Relaxed structures from a DFT study of Ru on Mo's site in MoS2 (R3m)

They can include metastable forms and reference structures, such as a clean host or a free molecule. Learned potentials proposed many of the starting structures, and made any amorphous part.

A periodic cell (Mo15RuS32, charge -3, atomic moments summing to 0.8 μB), relaxed in r2SCAN+rVV10 with forces of up to 0.16 eV/Å left:
48
Lattice="6.3508 -3.6667 -6.1949 0 7.3333 -6.1949 6.3508 3.6667 6.1949" pbc="T T T"
S 7.921 0.914 -7.74
S 6.36 3.675 -7.725
S 4.769 6.408 -7.737
Mo 7.904 -0.893 -6.174
Mo 6.338 1.832 -6.184
Mo 9.49 1.844 -6.18
Mo 3.206 1.852 -6.18
Mo 1.672 4.452 -6.179
Mo 11.052 4.513 -6.179
Mo 4.749 4.568 -6.18
Mo 7.969 4.584 -6.181
Mo 3.189 7.296 -6.173
Mo 6.365 7.305 -6.181
S 11.273 6.494 -4.756
S 6.297 -1.764 -4.627
S 4.76 0.944 -4.604
S 7.919 0.923 -4.618
S 3.219 3.635 -4.577
S 6.361 3.674 -4.638
S 9.505 3.657 -4.59
S 1.605 6.329 -4.642
S 4.775 6.405 -4.616
S 7.953 6.41 -4.604
S 7.951 -0.923 -1.56
S 11.105 4.61 -1.566
S 3.154 7.319 -1.575
S 9.569 7.298 -1.587
S 3.139 1.815 -1.531
S 6.324 1.819 -1.531
S 9.49 1.849 -1.543
S 12.646 1.895 -1.528
S 4.733 4.569 -1.533
S 7.928 4.586 -1.528
S 6.34 7.321 -1.519
S 7.954 9.999 -1.513
S 4.922 10.159 -1.394
Mo 9.473 0.043 0.017
Ru 0.261 0.168 0.022
Mo 4.733 2.735 0.016
Mo 7.909 2.746 0.02
Mo 11.026 2.833 0.013
Mo 6.325 5.487 0.02
S 3.145 1.819 1.572
S 6.325 1.819 1.565
S 9.495 1.851 1.578
S 4.731 4.571 1.568
S 7.932 4.587 1.568
S 6.34 7.326 1.554
